* w-aluminum nitride: AFQMC on the volume (with the RPA's size correction) equilibrium volume V0 from auxiliary-field QMC 10.52 Å³ per atom, AFQMC volume correction 1.2 %, bulk modulus from auxiliary-field quantum Monte Carlo 208 GPa [experiment: volume 10.43 Å³/atom (diffraction), bulk modulus 201 GPa (ceramic, hot pressed, 1% porosity)]